Calculated properties

Formula	Space group	System	Functional	Remark	Result	experimental value
TaInO4	Cmmm	-	PET-OMAD-S (machine-learned potential)	-	cell volume per atom 12.4 A^3/atom	TaInO4 (P2/c): volume 11.98 Å³/atom (diffraction)
Ga2InRu6Nb3	Immm	-	PET-OMAD-S (machine-learned potential)	-	cell volume per atom 14.8 A^3/atom	-
SnSi5C6	P3m1	-	GLLB-SC	-	hole eff. mass (directional harmonic avg.) 0.631 m_e	-
TaNbFe	Imma	-	MACE-MPA-0 (machine-learned potential)	without LO-TO splitting	maximum zone-center phonon frequency (no LO-TO splitting) 293 cm⁻¹	-
Cu2NiIn	P4/mmm	-	r²SCAN-L	-	D(E) averaged from about 0.2 eV below to about 0.2 eV above EF 0.483 states/eV per atom; mean carrier speed at the Fermi energy 5.981 10⁵ m/s	-
PoTeCl2	C2/m	-	rVV10	-	Γ-point frequency of the computational cell's topmost phonon branch 262.3 cm⁻¹; energy of mixing ΔE_mix (reference states: PoCl and TeCl, both in space group C2/m) -6.748 meV atom⁻¹	-
Pd10ZnHg	C2/m	-	r2SCAN meta-GGA	-	cell volume per atom 15.2 A^3/atom	-
Sr2CN2BrI	Cm	-	evGW@r²SCAN	-	calculated energy gap 6.46 eV	-
Mo2VN3	R32	-	MS-PBEl	-	cell volume per atom 9.6 A^3/atom	-
Mo	Im-3m	+1.6% biaxial strain in the (110) plane	MEAM (force field)	-	cell volume per atom 15.9 A^3/atom	unstrained Mo (Im-3m): volume 15.58 Å³/atom (diffraction)
Cu2P	Fm-3m	-	DFT-LDA	-	lowest zone-center optical phonon frequency (negative if imaginary) 161.7 cm⁻¹	-
Al6In2AgZn	Amm2	-	HSEsol	-	D(E) averaged from about 0.4 eV below to about 0.4 eV above EF 0.285 states/eV per atom; G_Hill 28.62 GPa; VRH-averaged elastic modulus E 75.36 GPa; Γ-point frequency of the computational cell's topmost phonon branch 372.3 cm⁻¹; Poisson's ratio νH in the Hill approximation 0.317; polycrystalline longitudinal sound velocity 4.669 km s⁻¹	-
MoO3	P6_3	-	optB88-vdW	-	calculated energy gap 2.38 eV	MoO3 (Pnma): band gap 2.8 eV (powder, diffuse reflectance)
Li2K2STe	P4mm	-	HSE06 hybrid DFT	-	cell volume per atom 25.7 A^3/atom	-
SnGeSSe3	P3m1	-	r²SCAN+D3(BJ)	-	heat of formation -0.33 eV atom⁻¹	-
TiSnO4	I-4m2	-	r2SCAN meta-GGA	-	Γ-point frequency of the computational cell's topmost phonon branch 816.0 cm⁻¹; energy of mixing ΔE_mix (reference states: TiO2 and SnO2, both in space group I41/amd) 38.64 meV atom⁻¹	-
B5N2As3	R3m	-	HSE06 hybrid DFT	doubtful	calculated Eg^dir 0.442 eV	-
Ca2AgAuP2	C2/m	-	mBEEF	doubtful: it includes the strain energy of another functional's geometry	heat of formation -0.91 eV atom⁻¹	-
K2NaCl3	I4/mmm	-	DFT (PBEsol)	-	lowest zone-center optical phonon frequency (negative if imaginary) 49.58 cm⁻¹; ⟨ε∞⟩ 2.438; polarization-averaged long-wavelength refractive index 1.561; double refraction (ne − no) -0.002	-
HfAu2Sr2Se5	C2/m	-	HSE06 hybrid DFT	-	calculated energy gap 0.77 eV	-
TiV2Mo	Fm-3m	-	LDA+SOC	-	D(E) averaged from about 0.2 eV below to about 0.2 eV above EF 1.788 states/eV per atom	-
LiFrS	Cmcm	-	r²SCAN+rVV10	-	heat of formation -1.22 eV atom⁻¹	-
Al5W	R32	-	MACE-MPA-0 (machine-learned potential)	-	heat of formation -0.16 eV atom⁻¹	-
Ba2CuO3	Immm	+0.75% biaxial strain in the (001) plane	HSE06 hybrid DFT	-	D(E) averaged from about 0.2 eV below to about 0.2 eV above EF 0.089 states/eV per atom; E_strain 0.799 meV atom⁻¹; average in-plane stress (tensile positive) 1.022 GPa	-
ScSbO4	Cmmm	-	r2SCAN meta-GGA	-	hole eff. mass (directional harmonic avg.) 1.679 m_e	-
MgSe	R3m	+3% uniaxial strain along [1-100], other dimensions held	r2SCAN meta-GGA	-	static k value 7.0	-
CoSbS4	C2/m	-	rVV10	without LO-TO splitting	maximum zone-center phonon frequency (no LO-TO splitting) 346 cm⁻¹	-
VYN2	R-3m	-	SG4	-	D(E) averaged from about 0.2 eV below to about 0.2 eV above EF 0.494 states/eV per atom; mean carrier speed at the Fermi energy 2.956 10⁵ m/s	-
WLuN3	Pm	-	EV93	-	CBM effective mass 0.31 m_e	-
Na2CsBN2	I4/mmm	-	WC	doubtful	hole eff. mass (directional harmonic avg.) 2.906 m_e	-
In4SiGe3O14	R-3m	-	r²SCAN+D3(BJ)	-	cell volume per atom 10.2 A^3/atom	-
Ba4PI2Br3	Cm	-	DFT (PBEsol)	-	cell volume per atom 41.0 A^3/atom	-